Simulation summary

Calculations on monoclinic Al3ScN4 (space group Cm) (Cm chemical order, 42% hetero-pairs) with PET-OMAD-S (machine-learned potential) yield a V/N of 11 Å³/atom.
Calculations on GaInSb2 (space group P3m1) (+1% biaxial strain in the (0001) plane) with DFT-PBE yield an electronic density of states near the Fermi level (within about 0.2 eV) of 0.027 states/eV per atom.
With r²SCAN+D4, we obtain for demicheleite-(I) (bismuth sulfoiodide) (space group Pnma) (uniaxial strain ε = +3% along [010]) an E_strain of 3.972 meV/atom and a σ (uniaxial, tension positive) of 1.326 GPa.
With hybrid DFT (HSE06), we obtain for vacancy-ordered double perovskite cesium tellurium chloride a calculated smallest direct gap of 3.657 eV.
With DFT-PBE, we obtain for trigonal NiPt2Si6 (space group P-3m1) a V/N of 16 Å³/atom.
With revPBE+D3(BJ), we obtain for vacancy-ordered double perovskite rubidium hexachlorotellurate a V/N of 31 Å³/atom. In experiments on it, the volume is 29.66 Å³/atom (diffraction).
With DFT-PBEsol, we obtain for cubic TiZrBa2O6 (space group Fm-3m) a V/N of 14 Å³/atom.
With DFT-PBEsol, we obtain for cuprite-type silver oxide a V/N of 17 Å³/atom. Experiment gives it a volume of 17.98 Å³/atom (diffraction).
With DFT-PBE, we obtain for beta-copper(I) tetraiodomercurate(II) (space group I-42m) (uniaxial strain ε = +2.4% along [110]) a V/N of 35 Å³/atom. In experiments on unstrained Cu2HgI4 (I-42m), the volume is 32.45 Å³/atom (diffraction).
With WC, we obtain for monoclinic Ga2PAs (space group Cm) (+3% strain along [100], no Poisson relaxation) a calculated band gap of 0.6 eV. In the lab, unstrained Ga2PAs (alloy, F-43m) shows a band gap of 2.0 eV (300 K).
Calculations on trigonal InAg (space group P3m1) with DFT (r2SCAN) (remark: doubtful: the k-mesh, or the interpolation on it, may be too coarse) yield an electronic density of states near the Fermi level (within about 0.2 eV) of 0.317 states/eV per atom.
With DFT-PBEsol, we obtain for rhombohedral GeSiC2 (space group R3m) a mh* (harmonic average over directions) of 0.424 m_0.
With DFT (LDA), we obtain for CsKMgSe2 (space group P-4m2) a bulk modulus B0 of 28 GPa.
Calculations on CsInSeTe (space group Fmmm) with DFT-PBEsol yield a CBM effective mass of 0.36 m_0.
With DFT-PBE, we obtain for tetragonal VTaC2 (space group P4/mmm) (at the lattice parameters of TaNbC2) an electronic density of states near the Fermi level (within about 0.2 eV) of 0.584 states/eV per atom, an average Fermi velocity of 4.645 10⁵ m/s, a modulus of rigidity (Hill average) of 162.0 GPa, an E_Hill of 385.2 GPa, an elastic stiffness coefficient c11 of 433.7 GPa and an elastic stiffness coefficient c12 of 96.36 GPa.
With PBE+U, we obtain for tetragonal SnTiCa2O6 (space group P4/mmm) (remark: doubtful) a mh* (harmonic average over directions) of 1.216 m_0.
Calculations on K3ClI2 (space group P-3m1) (+1.2% biaxial strain in the (11-20) plane) with DFT (r2SCAN) yield a softest optical mode frequency at q = 0 (negative if unstable) of 42.76 cm^-1, a mean high-frequency relative permittivity of 2.591 and an isotropically averaged refractive index n(λ → ∞) of 1.610.
Calculations on Cu2In2SSe3 (space group C2) with DFT (LDA) yield a ΔHf of -0.5 eV atom⁻¹.
Calculations on monoclinic MnSb2S4 (space group C2/m) with r²SCAN+rVV10 yield a minimum first-shell coordination distance d_min of Mn of 2.495 angstrom and a longest center-to-vertex distance in the Mn coordination polyhedron of 2.622 angstrom.
Calculations on NiCuAl2 (space group P4/mmm) with DFT-PBEsol (remark: without LO-TO splitting) yield an ω_max(Γ) of 364 cm^-1.
With GLLB-SC, we obtain for trigonal Ca2PCl (space group P3m1) a CBM effective mass of 0.76 m_0.
With SevenNet-l3i5+D3(BJ) (machine-learned potential), we obtain for tetragonal In2PAs (space group P-4m2) (uniaxial strain ε = +2% along [001]) (remark: without LO-TO splitting) an ω_max(Γ) of 319 cm^-1.
Calculations on orthorhombic Sn3Ge3Si4 (space group Imm2) (biaxial ε∥ = -0.75%, (001) plane) with DFT-PBEsol yield an electronic density of states near the Fermi level (within about 0.2 eV) of 0.073 states/eV per atom, an E_strain of 1.068 meV/atom and a mean biaxial stress (tension positive) of -0.836 GPa.
Calculations on tetragonal Pb2ScTaO6 (lead scandium tantalate) (space group P4/mmm) with SevenNet-0 (machine-learned potential) yield a softest optical mode frequency at q = 0 (negative if unstable) of -154.4 cm^-1.